Simulation summary

Formula & Space group & Theory & Result & experiment \\
\hline
RbAgI4 (rubidium silver iodide) & C2/m & r²SCAN+rVV10 shifted to the HSE06 gap & direct absorption coefficient at 589 nm 4.8 per μm & - \\
L12 ErPt3 & - & r²SCAN0 & enthalpy of formation -1.25 eV per atom & formation enthalpy = -370 kJ/mol (by direct synthesis calorimetry) \\